Computed values

HfAg (P4/nmm) by BLYP → E_form -0.11 eV per atom
ErVO4 (I41/amd) by r²SCAN, at 300 K with vibrations → volume per atom 13.0 A^3/atom; vs experimental value: volume = 13.17 Å³/atom (diffraction)
NaH3Se2O6 (P2_1/c), based on the r2SCAN crystal structure by r²SCAN0 → calculated band gap 6.82 eV; vs experimental value: optical gap = 4.95 eV (α, single crystal, 293 K, optical absorption edge)
wulfenite (PbMoO4) (I4_1/a) by r²SCAN → lattice parameter a 5.457 Å, cell parameter along the c axis 12.076 Å; vs experimental value: a = 5.412, c = 12.103 Å (wulfenite)
Mo (Im-3m) by r²SCANh → K0 285 GPa; vs experimental value: bulk modulus = 272.5 GPa (298 K, isothermal)
HoIr (Pm-3m) by LAK (remark: 4f moments left out) → spin magnetic moment μS on the iridium atom 0.56 Bohr magnetons
bcc Fe (Im-3m) by r²SCAN+D3 → K0 182 GPa; vs experimental value: bulk modulus = 169.8 GPa (293 K, soft)
ZrSi2 (Cmcm) by B3LYP → E_form -0.47 eV per atom; vs experimental value: formation enthalpy = -159 kJ/mol, or -0.549 eV/atom (C49, 298 K)
TlGaTe2 (I4/mcm) by rVV10 → calculated band gap 0.25 eV; vs experimental value: band gap = 0.84 eV (thermal gap from electrical transport)
Li2Pt3B (P4_332) by rVV10 → E_form -0.55 eV per atom
CsHoZnTe3 (Cmcm) by r²SCANh → lattice parameter a 4.403 Å, lattice parameter b 17.089 Å, cell parameter along the c axis 11.652 Å; vs experimental value: a = 4.376, b = 16.721, c = 11.582 Å (153 K, diffraction, on the paper's own axes)
Ba4B11O20F (Cmc2_1), based on the r2SCAN crystal structure by mBJ → calculated smallest direct gap 7.24 eV